When Mn3Ge (P63/mmc) is measured, the ordered moment is 2 μB (hexagonal, for Mn, neutron diffraction). When Mn3Ge (D0_22, I4/mmm) is measured, the saturation magnetisation is 0.09 T (298 K). We ran DFT-PBE on hexagonal Mn₃Ge (space group P6₃/mmc) and found that its largest site-resolved magnetic moment is 1.88 Bohr magnetons, its volume magnetization μ0M is 0.00 T, its magnitude of the spin polarisation P at the Fermi energy is 0.0 % and its energy of the lowest non-ferromagnetic order relative to the ferromagnetic state is -73 meV per magnetic atom. We ran r2SCAN+U on Na2FeO3 (space group P-1) and found that its largest site-resolved magnetic moment is 3.28 Bohr magnetons, its volume magnetization μ0M is 0.00 T and its energy of the lowest non-ferromagnetic order relative to the ferromagnetic state is -65 meV per magnetic atom. We ran DFT-r2SCAN on monoclinic SrPuO₄ (space group C2/m) (remark: the magnetic order is undecided) and found that its largest site-resolved magnetic moment is 1.99 Bohr magnetons, its volume magnetization μ0M is 0.29 T and its energy of the lowest non-ferromagnetic order relative to the ferromagnetic state is 0.0 meV per magnetic atom. When kieserite-type NiSeO₄·H₂O is calculated with r2SCAN+U, the largest site-resolved magnetic moment is 1.72 Bohr magnetons, the volume magnetization μ0M is 0.00 T and the energy of the lowest non-ferromagnetic order relative to the ferromagnetic state is -4 meV per magnetic atom. Experiment gives HfFe6Ge6 (P6/mmm) an ordered moment of 1.9 μB (for Fe, at a low temperature, by neutron diffraction, on a powder). We ran DFT-PBE on hexagonal HfFe₆Ge₆ (space group P6/mmm) and found that its largest site-resolved magnetic moment is 1.98 Bohr magnetons, its volume magnetization μ0M is 0.00 T, its magnitude of the spin polarisation P at the Fermi energy is 0.0 % and its energy of the lowest non-ferromagnetic order relative to the ferromagnetic state is -36 meV per magnetic atom. When tetragonal LiNi₂FeO₄ (space group P4/mmm) is calculated with r2SCAN+U, the largest site-resolved magnetic moment is 3.96 Bohr magnetons, the volume magnetization μ0M is 0.00 T and the energy of the lowest non-ferromagnetic order relative to the ferromagnetic state is -156 meV per magnetic atom. We ran DFT-r2SCAN on tetragonal Rb₂OsO₄ (space group I4/mmm) and found that its largest site-resolved magnetic moment is 0.47 Bohr magnetons, its volume magnetization μ0M is 0.14 T, its magnitude of the spin polarisation P at the Fermi energy is 77 % and its energy of the lowest non-ferromagnetic order relative to the ferromagnetic state is 0.0 meV per magnetic atom. As measured, FeF3 (R-3c) has a saturation magnetisation of 0.004 T (300 K). As measured, FeF3 (pyrochlore, Fd-3m) has an ordered moment of 3.32 μB (for Fe, neutron diffraction). We ran DFT-PBE on ReO3-type ferric fluoride (space group Pm-3m) and found that its largest site-resolved magnetic moment is 3.82 Bohr magnetons, its volume magnetization μ0M is 0.00 T and its energy of the lowest non-ferromagnetic order relative to the ferromagnetic state is -309.8 meV per magnetic atom.